Calculated properties

With r2SCAN+rVV10, we obtain for AgLaCa₂Se₄ (No. 10) a gap slope with pressure of -52.8 meV/GPa, a calculated gap slope with log volume of 3.00 eV, a calculated least direct gap slope with log volume of 2.39 eV and a hydrostatic bulk modulus of 56.9 GPa.

Calculations on Cr₂Mn₃Si₃O₁₂ garnet with r2SCAN+U yield a gap slope with pressure of 6.8 meV/GPa, a calculated gap slope with log volume of -1.15 eV, a calculated least direct gap slope with log volume of -1.19 eV, a log moment slope with log volume of 0.03 and a hydrostatic bulk modulus of 169 GPa.

With DFT-r2SCAN, we obtain for infinite-layer SrCuO2 (P4/mmm) a gap slope with pressure of 0.3 meV/GPa, a calculated gap slope with log volume of -0.04 eV, a calculated least direct gap slope with log volume of -0.91 eV, a log moment slope with log volume of 0.17 and a hydrostatic bulk modulus of 118 GPa.

With r2SCAN+rVV10, we obtain for C₄H₆Cl₄N₂Te (No. 2) a gap slope with pressure of -126 meV/GPa, a calculated gap slope with log volume of 1.30 eV, a calculated least direct gap slope with log volume of 1.27 eV and a hydrostatic bulk modulus of 10.3 GPa.

With r2SCAN+rVV10, we obtain for C10H10BrNS (P-1) a gap slope with pressure of 102 meV/GPa, a calculated gap slope with log volume of -1.20 eV, a calculated least direct gap slope with log volume of -1.25 eV and a hydrostatic bulk modulus of 11.8 GPa.

Calculations on α-PbO2-type germanium dioxide with DFT-r2SCAN yield a gap slope with pressure of 55.0 meV/GPa, a calculated gap slope with log volume of -14.4 eV, a calculated least direct gap slope with log volume of -14.4 eV and a hydrostatic bulk modulus of 262 GPa. When GeO2 (Pbcn) is measured, the bulk modulus is 256 GPa (powder, diamond-anvil X-ray diffraction).

Calculations on Mg₄Sb₂O₉ (No. 2) with DFT-r2SCAN yield a gap slope with pressure of 35.8 meV/GPa, a calculated gap slope with log volume of -5.38 eV, a calculated least direct gap slope with log volume of -5.68 eV and a hydrostatic bulk modulus of 150 GPa.

Calculations on CoCs₃Br₅ (No. 140) with r2SCAN+U+rVV10 yield a gap slope with pressure of -64.9 meV/GPa, a calculated gap slope with log volume of 0.93 eV, a calculated least direct gap slope with log volume of 0.81 eV, a log moment slope with log volume of 0.00 and a hydrostatic bulk modulus of 14.3 GPa.